Calculated properties

| Compound | Symmetry | System | Theory | Result | measured |
|---|---|---|---|---|---|
| LaAu | Cmcm | under -0.5% of biaxial strain in the (001) plane | LDA | density of states within about 0.4 eV of the Fermi energy 0.826 states/eV per atom | - |
| ordered Hf0.75Ti0.25O2 | I-42m | - | HSE06+D3(BJ)-ATM | computed largest gap near E_F 5.092 eV; computed occupied-unoccupied gap 5.092 eV | - |
| ordered Zr0.5Ti0.5Si2 | C2/m | (001) surface, 21.7 Å thick film | r2SCAN | computed VBM–CBM gap 0.00 eV | - |
| Al4CuPt | I422 | neutral copper antisite on the aluminum site (Cu_Al), 24-atom supercell | PBEsol | density of states within about 0.4 eV of the Fermi energy 0.377 states/eV per atom | - |
| ordered BiSbTe2.5Se0.5 | P1 | neutral tellurium vacancy (V_Te) (site 3 of 5), 30-atom supercell | PBE | average nearest-neighbor outward relaxation at the defect site -0.083 Å; largest displacement of a host atom 0.384 Å | - |
| MoCrSi2 | P21 | (001) surface, 14.1 Å film | PBE | work function 4.12 eV | - |
| wurtzite SZn | P63mc | - | PET-OMat-S+D3(BJ) (machine-learned potential) | cell volume per atom 19.5 Å^3/atom | volume = 19.81 Å³/atom (diffraction) |
| hollandite Ir4KO8 | I4/m | - | PBE | a 10.08 Å; c 3.213 Å | a = 10.049, c = 3.15 Å (110 K, diffraction) |